{"compound": "Co-Rh-Ni-Al compound Co2RhNi2Al5", "space_group": "P4mm", "method": "AM05+SOC", "remark": "doubtful", "average DOS within approximately ±0.2 eV of the Fermi level [states/eV per atom]": 0.560, "highest spin moment of any atom [Bohr magnetons]": 0.261}
{"compound": "WCrPd4", "space_group": "P4/mmm", "system": "on the lattice of WMoPd4", "method": "PBEsol+SOC", "average DOS within approximately ±0.2 eV of the Fermi level [states/eV per atom]": 0.997}
{"compound": "Ti-Mo-Ir compound TiMo5Ir2", "space_group": "P-4m2", "system": "+4.5% uniaxial strain along [100]", "method": "r2SCAN", "average DOS within approximately ±0.2 eV of the Fermi level [states/eV per atom]": 0.986, "total energy per atom referenced to zero strain [meV atom⁻¹]": 37.94, "σ (uniaxial, tension positive) [GPa]": 17.01}
{"compound": "Hf4Si2CN", "space_group": "P-3m1", "method": "r2SCAN", "average DOS within approximately ±0.2 eV of the Fermi level [states/eV per atom]": 0.331, "G_Hill [GPa]": 111.3, "VRH-averaged elastic modulus E [GPa]": 276.8, "C11 [GPa]": 292.0, "C12 [GPa]": 95.43, "C13 [GPa]": 131.0}
{"compound": "MgSe2", "space_group": "R-3m", "method": "PBEsol", "average DOS within approximately ±0.2 eV of the Fermi level [states/eV per atom]": 0.120}
{"compound": "B19 TiAu", "measured": "ordered moment 0.15 μB (for Ti, at 2 K, by neutron diffraction, on a polycrystal)", "method": "PBEsol", "average DOS within approximately ±0.2 eV of the Fermi level [states/eV per atom]": 0.977, "average Fermi velocity [10⁵ m/s]": 3.149, "spin polarisation of the electronic states near the Fermi level [%]": 7.57, "highest spin moment of any atom [Bohr magnetons]": 0.411}
{"compound": "Rh-Co-Ni compound RhCo2Ni", "space_group": "Pmm2", "system": "-0.75% biaxial strain in the (001) plane", "method": "PBEsol", "average DOS within approximately ±0.2 eV of the Fermi level [states/eV per atom]": 1.005, "average Fermi velocity [10⁵ m/s]": 2.831, "spin polarisation of the electronic states near the Fermi level [%]": -31.73, "highest spin moment of any atom [Bohr magnetons]": 1.742, "orbital part of the moment on the most strongly magnetic element [Bohr magnetons]": 0.070, "total energy per atom referenced to zero strain [meV atom⁻¹]": 1.944}
{"compound": "Ca-Cu compound Ca8Cu", "space_group": "Fm-3m", "method": "SG4", "remark": "doubtful", "average DOS within approximately ±0.2 eV of the Fermi level [states/eV per atom]": 1.232}
{"compound": "YRuPO", "space_group": "P4/nmm", "system": "-0.5% biaxial strain in the (001) plane", "method": "r2SCAN+SOC", "average DOS within approximately ±0.2 eV of the Fermi level [states/eV per atom]": 0.271}
{"compound": "MgZr3N4 (magnesium zirconium nitride)", "space_group": "I4/mmm", "method": "r2SCAN", "average DOS within approximately ±0.2 eV of the Fermi level [states/eV per atom]": 0.216}
{"compound": "W-Co-Ag compound W2Co3Ag3", "space_group": "Amm2", "system": "+2.25% shear strain between [100] and [001]", "method": "LDA", "average DOS within approximately ±0.2 eV of the Fermi level [states/eV per atom]": 1.030}
{"compound": "AgAu5P (silver gold phosphide)", "space_group": "P4/mmm", "system": "on the lattice of MgAu5P", "method": "LDA", "average DOS within approximately ±0.2 eV of the Fermi level [states/eV per atom]": 0.331}